First-principles data

According to DFT-PBEsol, PtPdTe4 [C2/m] has an a-axis length of 12.37 Å, a lattice parameter b of 4.038 Å, a c-axis length of 7.000 Å, a ρ of 9.339 g cm⁻³, an average nearest-neighbor distance of 2.692 Å and a ∠(a, c) of the conventional cell of 124.4 °.

According to DFT-PBEsol, Cd1 Mg1 O6 Sn1 Ti1 [R3] has a mixing energy relative to Cd$_2$TiSnO$_6$ and Mg$_2$TiSnO$_6$ in the R3 structure of 6.033 meV per atom and a m$_h$* (harmonic average over directions) of 1.378 mₑ.

At the DFT-PBEsol level, MoP2 [Cmc21] shows an electronic DOS in a window of about ±0.2 eV centered on the Fermi energy of 0.165 states/eV per atom.

At the HSEsol level, a sheet of MnPtS4 shows a total magnetic moment per atom of 0.5 μB per atom.

Experiment gives Mn3Si (Fm-3m) an ordered moment of 0.2 μB (Heusler type, for Mn, Mn II site, approximate). At the DFT-r2SCAN level, D03 Mn$_3$Si shows a largest local spin magnetic moment μ$_{spin}$ of 1.702 Bohr magnetons.

At the r2SCAN+rVV10 level, Cd substituting for Al in ordered ScIn$_{0.5}$Al$_{0.5}$O$_3$ [R3] (site fraction 1/4) shows a cell spin magnetic moment of 1 Bohr magnetons and a largest local spin magnetic moment μ$_{spin}$ of 0.129 Bohr magnetons.

At the DFT-r2SCAN level, the Ag2 Cd1 Li1 (1 1 0) surface [Fm$\bar{3}$m] (thickness t = 6.9 Å) (remark: doubtful: it includes the strain energy of another functional's geometry) shows an E$_{surf}$ of 0.8 J m⁻².

According to PET-OMat-S (machine-learned potential), Au1 Pd1 Sn8 [C222] has a formation energy per atom of -0.2 eV atom⁻¹.

At the DFT-PBEsol level, a (101) film of Co1 Sn2 (approx. thickness 8 Å, Bi instead of the outermost Sn) shows a WF of 4.1 eV.

According to r2SCAN+rVV10, a sheet of ordered Hf$_{0.5}$Zr$_{0.5}$S$_3$ (remark: doubtful: it includes the strain energy of another functional's geometry) has a formation energy per atom of -1.4 eV atom⁻¹.

According to DFT-PBEsol, the ordered MnP$_{0.5}$As$_{0.5}$ (0 1 0) surface [Pmc2$_1$] (thickness t = 11.8 Å) has an E$_{surf}$ of 2.2 J m⁻².

Experiment gives Ge2SSe (alloy, Pnma) an ionisation energy of 5.6 eV (XPS). At the HSE06@PBE level, a sheet of Ge2SSe [P21/m] (1 layer) shows an ionisation energy of 4.9 eV.